Simulation summary

At the PBEsol level, AuCu2O4Sb in P2/m shows a unit-cell parameter a of 4.324 Å, a cell parameter along the b axis of 5.508 Å, a lattice parameter c of 4.426 Å, a density of 8.056 g/cc, a nearest-neighbor distance averaged over all atoms of 2.014 Å and a conventional unit cell angle β of 94.53 degrees.

At the PBEsol level, BiLi3Se3 in R3c shows a unit-cell parameter a of 11.27 Å, a lattice parameter c of 8.334 Å, a density of 5.072 g/cc and a nearest-neighbor distance averaged over all atoms of 2.539 Å.

According to LDA, CFe4SnTi2 in P4/mmm has a unit-cell parameter a of 3.937 Å, a lattice parameter c of 5.735 Å, a density of 8.405 g/cc, a nearest-neighbor distance averaged over all atoms of 2.394 Å, a minimum distance from Ti to its nearest neighbors of 2.351 Å and a maximum distance from Ti to its first-shell neighbors of 2.868 Å.

At the PBEsol level, N3NbTaTi in P3m1 shows a unit-cell parameter a of 3.037 Å, a lattice parameter c of 7.585 Å, a density of 9.970 g/cc, a nearest-neighbor distance averaged over all atoms of 2.144 Å, a minimum distance from Ta to its nearest neighbors of 2.168 Å and a maximum distance from Ta to its first-shell neighbors of 2.172 Å.

At the PBEsol level, AlBGa2N4 in P3m1 (under 6 GPa pressure) shows a unit-cell parameter a of 2.991 Å, a lattice parameter c of 9.840 Å, a density of 5.081 g/cc, a nearest-neighbor distance averaged over all atoms of 1.765 Å, a minimum distance from Al to its nearest neighbors of 1.849 Å and a maximum distance from Al to its first-shell neighbors of 1.850 Å.

At the PBEsol level, EuNb2O6 in P4/mmm shows a unit-cell parameter a of 3.918 Å, a lattice parameter c of 7.924 Å, a density of 5.922 g/cc and a nearest-neighbor distance averaged over all atoms of 2.038 Å.

According to rev-vdW-DF2, MnBr2 in C2/m (at 1.5 GPa) has a unit-cell parameter a of 6.538 Å, a cell parameter along the b axis of 3.776 Å, a lattice parameter c of 6.005 Å, a density of 4.811 g/cc, a nearest-neighbor distance averaged over all atoms of 2.653 Å and a minimum distance from Br to its nearest neighbors of 2.653 Å. In experiments on MnBr2 (P-3m1) at ambient pressure, the density is 4.385 g/cm³ (298 K, specific gravity 25/4 C).

According to PBE, Cl4CoLi2 in Cmmm has a unit-cell parameter a of 7.313 Å, a cell parameter along the b axis of 10.26 Å, a lattice parameter c of 3.632 Å, a density of 2.617 g/cc, a nearest-neighbor distance averaged over all atoms of 2.482 Å and a minimum distance from Co to its nearest neighbors of 2.444 Å. Experiment gives it a = 7.139, b = 10.19, c = 3.594 Å (low temperature orthorhombic, 3.5 K, neutron powder diffraction, on the paper's own axes).

According to PBE, tellurium dioxide (TeO2) in P4_32_12 has a unit-cell parameter a of 4.976 Å, a lattice parameter c of 7.628 Å, a density of 5.613 g/cc and a nearest-neighbor distance averaged over all atoms of 1.912 Å. As measured, it has a = 4.79 Å (α (paratellurite), single crystal) and a density of 5990 kg/m³, or 5.99 g/cm³ (tetragonal 422).

At the r2SCAN level, C2Nb2Sr in P2/m ((001)-plane biaxial strain: -1%) shows a unit-cell parameter a of 4.983 Å, a cell parameter along the b axis of 3.236 Å, a lattice parameter c of 5.818 Å, a density of 5.692 g/cc, a nearest-neighbor distance averaged over all atoms of 2.219 Å and a minimum distance from Sr to its nearest neighbors of 2.909 Å.

According to PBE+U, CrFMg3O4 in I4/mcm has a unit-cell parameter a of 5.862 Å and a lattice parameter c of 10.99 Å.

According to PBEsol, Co3Ta in R-3m ((0001)-plane biaxial strain: -1.2%) has a unit-cell parameter a of 5.028 Å, a lattice parameter c of 18.64 Å, a density of 13.10 g/cc, a nearest-neighbor distance averaged over all atoms of 2.442 Å, a minimum distance from Ta to its nearest neighbors of 2.514 Å and a maximum distance from Ta to its first-shell neighbors of 2.583 Å. In the lab, unstrained Co3Ta (α, Cu3Au type, Pm-3m) shows a density of 12.25 g/cm³ (X-ray density, metastable phase, X-ray diffraction). In the lab, unstrained Co3Ta (R-3m) shows a = 5.186, c = 18.87 Å (diffraction).